DFT results

[HSE06] InSn (P-6m2): calculated bandgap energy = 0.0 eV; vs measured: InSn (phase not stated): band gap 0 eV (a metal, no gap)
[mTASK] 2H-tin disulfide, shear strain of +1.5% between the [11-20] and [1-100] directions: calculated bandgap energy = 2.4 eV; vs measured: unstrained SnS2 (P-3m1): band gap 2.17 eV
[HSE12+SOC] AlB2-type zirconium diboride: calculated bandgap energy = 0.0 eV
[GW (G0W0@PBE)] MgCdZn3Te5 (R3m): calculated bandgap energy = 2.0 eV
[PBEsol] Na2CuAs (Cmcm), [001] axis strained uniaxially by +1%: calculated bandgap energy = 0.5 eV
[DD-r²SCANH] MgZnO2 (Pmn21): calculated bandgap energy = 4.7 eV; vs measured: MgZnO2 (alloy, P63mc): band gap 4.5 eV (film)
[HSE06] stannite-type CZTSe: calculated bandgap energy = 0.6 eV; vs measured: Cu2ZnSnSe4 (kesterite): band gap 1.0 eV (direct)
[HSEsol+SOC] BaCu2In (R-3m), cell parameters taken from BaPt2In: calculated bandgap energy = 0.0 eV
[HSE06] Ag4InBi3Sb4 (Pm), cell parameters taken from Ag4InSn3Sb4: calculated bandgap energy = 0.0 eV
[r²SCANh] delafossite silver indium oxide (R-3m), [11-20] axis strained uniaxially by -1%: calculated bandgap energy = 1.5 eV; vs measured: unstrained AgInO2 (R-3m): band gap 2.0 eV
[DD-r²SCANH] InAl4P3As2 (R3m): calculated bandgap energy = 2.1 eV
[HSE06] Ta2Mo2S7Se (P3m1): calculated bandgap energy = 0.0 eV
[vdW-DF3-opt2] BaPtZn2Si (I4mm): calculated bandgap energy = 0.0 eV
[HSE06] Ti2PdRhZn2In2 (P-4m2): calculated bandgap energy = 0.0 eV
[HSE06] LaYMo2N6 (Pm), -1.2% uniaxial strain along [001]: calculated bandgap energy = 2.3 eV
[HSE03] MnPdCuGe2 (I-4m2): calculated bandgap energy = 0.0 eV
[HSE06] MgZnIn2F6 (Fm-3m): calculated bandgap energy = 3.7 eV
[DD-PBE0] MgCdZn2Se4 (Pmm2): calculated bandgap energy = 2.4 eV
[HSE06] Sr3TiAl2O9 (P-3m1), +0.5% biaxial strain in the (0001) plane: calculated bandgap energy = 0.0 eV
[r2SCAN] Fe2Co3Pt (P4mm): calculated bandgap energy = 0.0 eV
[DD-RSH-CAM] Pb3SrNb2O9 (P-3m1), cell parameters taken from Ba3SrNb2O9: calculated bandgap energy = 4.7 eV
[optB88-vdW] PH2F3 (Cmcm), at 1 GPa: calculated bandgap energy = 6.4 eV
[LDA] Mo2SSe2Te (Pm), under biaxial strain of -2% in the (001) plane: calculated bandgap energy = 0.8 eV
[DD-RSH-CAM] SnO2 (tin dioxide) (I-4): calculated bandgap energy = 6.6 eV; vs measured: SnO2 (P42/mnm): band gap 3.6 eV (n-type)